DFT results

GaAgSeTe in P-6m2 by PBE+D3(BJ) -> calculated density 6.182 g cm⁻³, average nearest-neighbor distance ⟨d<sub>NN</sub>⟩ 2.611 Å, a-axis lattice constant 3.709 Å, lattice parameter c 17.32 Å, average of the 4 shortest interatomic distances from the Ag site 2.771 Å
SbFeNi<sub>2</sub>O<sub>6</sub> in R3, +2% biaxial strain in the (0001) plane by PBE -> atomic volume 10.6 Å³ per atom
Janus SnSSe by PBEsol (remark: doubtful: it includes the strain energy of another functional's geometry) -> relative total energy (Cc phase taken as zero) -93.89 meV per atom
NaNO2 in Imm2, +0.8% uniaxial strain along [001] by PBEsol -> atomic volume 13.3 Å³ per atom [experiment: unstrained NaNO2 (Imm2): volume = 13.00 Å³/atom (30 K, diffraction)]
Al<sub>2</sub>Ti<sub>4</sub>CN in P-3m1, -0.5% uniaxial strain along [1-100] by PET-OMAD-S (machine-learned potential) -> atomic volume 13.2 Å³ per atom
Cd<sub>3</sub>Mg<sub>2</sub>STe<sub>4</sub> in Cm, -1.6% uniaxial strain along [010] by PBE -> atomic volume 32.8 Å³ per atom
ReMo<sub>3</sub>S<sub>5</sub>Se<sub>3</sub> in P3m1, -1.2% uniaxial strain along [11-20] by r2SCAN+D3(BJ) -> a-axis lattice constant 3.207 Å, lattice parameter c 25.16 Å, calculated density 6.501 g cm⁻³, average nearest-neighbor distance ⟨d<sub>NN</sub>⟩ 2.434 Å, d<sub>min</sub>(Re–first shell) 2.362 Å, longest Re–neighbour distance in the first coordination sphere 2.559 Å
Zn<sub>6</sub>MgO<sub>7</sub> in R3m, +2% biaxial strain in the (0001) plane by SevenNet-0+D3(BJ) (machine-learned potential) -> atomic volume 12.4 Å³ per atom
SnGa<sub>2</sub>CdO<sub>6</sub> in P-6m2, at 9 GPa by r2SCAN -> N(E) within ~0.2 eV of E<sub>F</sub> 0.092 states/eV per atom
Li2SbOF5 in P31, -1.6% biaxial strain in the (0001) plane by PBE -> atomic volume 11.2 Å³ per atom
FeSbI in Pmn2<sub>1</sub> by r2SCAN -> atomic volume 22.3 Å³ per atom
Ca<sub>2</sub>Sr<sub>2</sub>As<sub>2</sub>O in Imm2 by PBEsol -> K<sub>0</sub> 53 GPa
ZnNa<sub>6</sub>Ge<sub>2</sub> in C2/m by r2SCAN -> calculated density 2.612 g cm⁻³, average nearest-neighbor distance ⟨d<sub>NN</sub>⟩ 2.817 Å, a-axis lattice constant 9.673 Å, cell length b 5.190 Å, lattice parameter c 8.964 Å, lattice angle β of the conventional cell 100.0 deg
MoSe<sub>2</sub>, two-dimensional crystal, on the lattice of MoS2 by PBEsol -> EA 3.82 eV
ScBi2MnO6 in R3 by PBE -> ΔE<sub>f</sub> -1.86 eV per atom
AlB<sub>2</sub>N<sub>3</sub> in Fmm2, at 2 GPa by r2SCAN+rVV10 -> lowest zone-center optical phonon frequency (negative if imaginary) -98.76 1/cm
In<sub>5</sub>AuNi<sub>2</sub>Pd<sub>2</sub> in Pm by PBEsol -> d<sub>min</sub>(Ni–first shell) 2.608 Å, longest Ni–neighbour distance in the first coordination sphere 3.180 Å
SnSi3C2Ge2 in Pmm2, -1.5% uniaxial strain along [010] by LDA -> theoretical E<sub>g</sub> 0.00 eV
HfRhGe in P-62m, -3% biaxial strain in the (10-10) plane by r2SCAN -> lattice parameter c 3.796 Å, calculated density 12.41 g cm⁻³, average nearest-neighbor distance ⟨d<sub>NN</sub>⟩ 2.561 Å, d<sub>min</sub>(Hf–first shell) 2.716 Å, longest Hf–neighbour distance in the first coordination sphere 3.508 Å, out-of-plane strain normal to (10-10) 3.292 % [experiment: unstrained HfRhGe (P-62m): a = 6.591, c = 3.882 Å (X-ray powder diffraction)]
TiHfMn<sub>2</sub>O<sub>6</sub> in R3, -1% biaxial strain in the (0001) plane by LDA -> theoretical min. direct gap 0.663 eV
Ru<sub>2</sub>Ti<sub>2</sub>AsP in P-6 by PBEsol -> ΔE<sub>f</sub> -0.89 eV per atom
Mo<sub>2</sub>W<sub>5</sub> in I4/mmm, +2.4% biaxial strain in the (001) plane by PBE -> atomic volume 16.6 Å³ per atom
In3GaP3As in Pm by PBE -> a-axis lattice constant 7.234 Å, cell length b 4.168 Å, lattice parameter c 7.250 Å, calculated density 4.691 g cm⁻³, average nearest-neighbor distance ⟨d<sub>NN</sub>⟩ 2.503 Å
AlP in P-6m2 by LDA -> atomic volume 16.2 Å³ per atom
TiPb<sub>2</sub>SiO<sub>6</sub> in Fm-3m by PBEsol -> ΔE<sub>f</sub> -2.24 eV per atom
GeSiO<sub>4</sub> in Cmmm, +1% uniaxial strain along [001] by PBE+D3(BJ) -> theoretical E<sub>g</sub> 2.85 eV
Zn<sub>2</sub>La in Imma by PBEsol -> a-axis lattice constant 4.614 Å, cell length b 7.548 Å, lattice parameter c 7.270 Å, calculated density 7.074 g cm⁻³, average nearest-neighbor distance ⟨d<sub>NN</sub>⟩ 2.756 Å [experiment: a = 4.689, b = 7.638, c = 7.593 Å (diffraction, on the paper's own axes)]
SrBaNBr in R3m, -1.2% uniaxial strain along [0001] by PBEsol -> a-axis lattice constant 4.001 Å, lattice parameter c 22.54 Å, calculated density 5.083 g cm⁻³, average nearest-neighbor distance ⟨d<sub>NN</sub>⟩ 2.810 Å, d<sub>min</sub>(Br–first shell) 3.177 Å, longest Br–neighbour distance in the first coordination sphere 3.436 Å
PbCd<sub>2</sub>SSe<sub>2</sub> in I-4m2 by PBE -> ΔE<sub>f</sub> -0.52 eV per atom
Ba3HfPb2O9 in P4/mmm by PBEsol -> atomic volume 15.2 Å³ per atom
FeSbSe4 in P-6m2 by rev-vdW-DF2 -> ΔE<sub>f</sub> -0.04 eV per atom
thortveitite-type In<sub>2</sub>Ge<sub>2</sub>O<sub>7</sub> by TPSS (remark: doubtful) -> hole conductivity effective mass (directional harmonic mean) 1.265 m_e